Computed values

According to HSE06, the (11-20) surface of AgGaTe2 [R3m] (11.1 Å film) has a calculated electronic band gap of 0.89 eV. Experiment gives bulk AgGaTe2 (I-42d) a band gap of 1.32 eV.
At the HSE06 level, a neutral Zn interstitial in Zn6SSe2Te3 [Cm] (24-atom cell) shows a maximum displacement of a host atom from its unrelaxed position of 0.335 Å.
At the PBEsol level, a neutral bromine vacancy in RbKBrI [P4/mmm] (periodic cell with 32 atoms) (remark: doubtful: the moment doesn't fit the electron count, so bands are partly filled on this k-mesh) shows a calculated widest DOS gap near the Fermi level E_F of 3.484 eV and a calculated energy gap between occupied and unoccupied states of 0.000 eV.
According to HSE06, the (0001) surface of Te [P3121] (6.0 Å film) has an EA of 5.46 eV. In the lab, Te (hexagonal, P3121) shows an electron affinity of 4.44 eV.
At the r2SCAN+D3(BJ)+SOC level, Cu substituting for Rh in Mg3Rh3In [R-3m] (1 in 12) (remark: doubtful: it includes the strain energy of another functional's geometry) shows a substitution energy E_sub of 0.99 eV.
At the r2SCAN level, a neutral gallium vacancy in VIrCoGa [F-43m] (32-atom cell, chemical potentials of the pure elements) shows an E_f of 2.83 eV.
According to MACE-MPA-0 (machine-learned potential), neutral magnesium on the calcium site in CaMg2PBi [P3m1] (45-atom cell, chemical potentials of the pure elements) has an E_f of 1.81 eV.
According to r2SCAN-L, zinc-site magnesium (site 3 of 3) in Sc4AuZn3 [P4/mmm] (substituted fraction x = 1/12) has a density of states N(E) averaged over approximately E_F ± 0.4 eV of 0.781 states/eV per atom.